DFT results

## CoPdF4 (Cmmm)
LAK results
remark: doubtful: the run may have ended in a false, metastable or unconverged electronic or spin state
theoretical energy band gap: 0.00 eV

## Rb3MnGe2O7 (C2/c)
PBE+U results
theoretical Eg sampled on the k-grid (possibly larger than the full-zone gap, set to 0 when less than 0.1 eV): 1.29 eV

## AgCl (F-43m)
DFT-PBE results
ΔE relative to Cmcm: -59.75 meV per atom

## InAuO (Cmme)
DFT-PBE results
unit cell dimension a: 6.389 Å
lattice parameter b: 8.473 Å
unit-cell edge length c: 4.773 Å
ρ: 8.426 g/cm3
mean nearest-neighbour distance: 2.167 Å

## Al2AsSb (R3m), -1.6% biaxial strain in the (0001) plane
DFT-PBE results
unit cell dimension a: 4.163 Å
unit-cell edge length c: 20.94 Å
ρ: 3.974 g/cm3
mean nearest-neighbour distance: 2.528 Å
shortest Al–neighbor distance in the first coordination shell: 2.485 Å
longest Al–X distance (X = first-shell neighbor): 2.686 Å

## w-BN (P63mc), (0001) biaxial strain, ε = -2.25%
PET-OMat-S (machine-learned potential) results
strain energy: 21.61 meV per atom
mean in-plane normal stress in the tension-positive convention: -26.64 GPa

## TiTa2W2Cr (C2/m), under uniaxial strain of +1.2% in the [100] direction
DFT-PBEsol results
unit cell dimension a: 8.806 Å
lattice parameter b: 5.172 Å
unit-cell edge length c: 5.075 Å
ρ: 14.34 g/cm3
mean nearest-neighbour distance: 2.685 Å
shortest Ti–neighbor distance in the first coordination shell: 2.537 Å

## SC16 GaAs (Pa-3), at 2 GPa
PET-OMat-S (machine-learned potential) results
average volume per atom: 21.2 Å³ per atom
measured: GaAs (F-43m) at ambient pressure: volume = 22.59 Å³/atom (diffraction)

## HfVO4 (P4/mmm), at 12 GPa
revPBE results
near-Fermi-level density of states (DOS, window half-width ≈ 0.2 eV): 0.293 states/eV per atom
spin polarization P close to the Fermi level: 100 %
largest local spin magnetic moment μ_spin: 1.050 Bohr magnetons

## NbWSe3Te (P3m1)
PBE+D3(BJ) results
average volume per atom: 21.6 Å³ per atom

## Nb4P2O (P-6m2)
MS2 results
average volume per atom: 15.6 Å³ per atom

## BaFe2S4 (I4/m), -1.5% strain along [001], no Poisson relaxation
AM05 results
theoretical energy band gap: 0.00 eV

## PbHfO2S (P4/mmm), at 6 GPa
DFT-PBE results
theoretical smallest direct gap: 1.472 eV

## BiBr3 (P6322)
r²SCAN+D3(BJ) results
average volume per atom: 33.6 Å³ per atom
measured: BiBr3 (C2/m): volume = 36.37 Å³/atom (diffraction)

## Y3Sc2InN6 (P3m1), (0001) biaxial strain, ε = -1%
DFT-PBE results
average volume per atom: 13.2 Å³ per atom

## CdHgZn2S4 (Cm), at 6 GPa
Stillinger-Weber (force field) results
average volume per atom: 20.8 Å³ per atom